Calculations on Ga3AlP2Sb2 (space group R3m) with r2SCAN meta-GGA yield an E_form of -0.31 eV atom⁻¹.
Calculations on WRuNi2 (space group I-4m2) with r²SCAN+rVV10 yield a ρλ figure of merit for basal-plane transport of 11.86 10⁻¹⁶ Ω m² and an out-of-plane (c-axis) ρλ product of 7.689 10⁻¹⁶ Ω m².
With r2SCAN meta-GGA, we obtain for Ga6As5Sb (space group Pmm2) a CBM effective mass of 0.04 mₑ.
Calculations on ordered Cd0.25Hg0.25Zn0.5Te0.25Se0.75 (space group Cm) with MACE-MPA-0+D3(BJ) (machine-learned potential) yield an E_form of -0.45 eV atom⁻¹.
Calculations on Cs2Mg2Si2O7 (space group P-31m) with DFT (PBEsol) yield a CBM effective mass of 0.38 mₑ.
With r2SCAN meta-GGA, we obtain for MgAgCl3 (space group P-31m) (+2.4% biaxial strain in the (11-20) plane, other dimensions held) (remark: without LO-TO splitting) a top zone-centre optical mode of 288 cm⁻¹.
With TASK, we obtain for Sc2InAlN4 (space group R3m) (+2.25% biaxial strain in the (0001) plane) a computed bandgap of 1.80 eV.
Calculations on SrSc2ZrO6 (space group P-3m1) with PET-OMat-S (machine-learned potential) yield a bulk modulus B_0 of 138 GPa.
With DFT (PBEsol), we obtain for MoAg8 (space group I4/mmm) a lowest zone-centre optic mode frequency (negative when imaginary) of 98.21 cm⁻¹.
With HSE06 hybrid DFT, we obtain for GaAlSe3 (space group R3c) a computed bandgap of 0.94 eV.
Calculations on KTaN2 (space group I-42d) with MN12-L yield a direction-averaged hole mass m_h (harmonic mean) of 1.018 mₑ.
Calculations on BaAg2SnS4 (space group I222) (-3.6% uniaxial strain along [010], other dimensions held) with HSE06 hybrid DFT yield a computed E_g (direct) of 2.076 eV, an E_strain of 4.623 meV per atom and a uniaxial stress (+ tensile, − compressive) of -1.757 GPa.
Calculations on Ti2CuAl (space group Pmmm) with DFT (PBEsol) yield a mean atomic volume of 14.7 A^3/atom.
Calculations on BaSeI (space group Immm) (on the lattice of BaTeI) with r2SCAN meta-GGA yield a static k value of 8.1.
Calculations on BAl2P2As (space group I-4m2) with DFT (PBEsol) (remark: doubtful) yield a relative permittivity ε_r (electronic contribution, averaged over directions) of 10.48 and a direction-averaged n(0) of 3.238.
Calculations on Sc2TeSe3 (space group P1) (-1.5% biaxial strain in the (010) plane) with r2SCAN meta-GGA yield an E_strain of 2.687 meV per atom and a mean in-plane stress σ_∥ (positive = tensile) of -1.118 GPa.
Calculations on Zr3Pt2NiGa3 (space group P-62m) with DFT (PBEsol) yield a bulk modulus B_0 of 167 GPa.
With HSE06 hybrid DFT, we obtain for ZrSnO4 (space group P21/c) a computed bandgap of 4.36 eV.
Calculations on CaAu2In2 (space group I4/mmm) with AM05 yield an electronic DOS in a window of about ±0.2 eV centered on the Fermi energy of 0.495 states/eV per atom.
With DFT-LDA, we obtain for Co4Ir2Ni3 (space group C2/m) (remark: doubtful) a mean atomic volume of 10.8 A^3/atom.
Calculations on K2LiTlI4 (space group P2/m) with PET-OMat-S (machine-learned potential) yield a lowest zone-centre optic mode frequency (negative when imaginary) of -112.9 cm⁻¹.
With r2SCAN meta-GGA, we obtain for Ti4Co7Ni (space group P2/m) (remark: doubtful: the cell and its end members may not have kept one structure) a mixing energy relative to TiCo2 and TiNi2 in the Fd-3m structure of 4.320 meV per atom.
Calculations on TlCdInI3Br3 (space group P1) with MACE-MPA-0 (machine-learned potential) yield a polycrystalline transverse sound velocity of 1.024 km/s and a Debye temperature Θ_D from the average sound velocity of 99.62 K.
With HSE06 hybrid DFT, we obtain for corundum vanadium(III) oxide (space group R-3c) (+2% biaxial strain in the (11-20) plane) (remark: doubtful: it relaxed to a cell whose proportions differ from the given one's by over 8%) a computed bandgap of 1.17 eV. Measurements on unstrained V2O3 (C2/c) find a band gap of 0.6 eV (at an unstated temperature).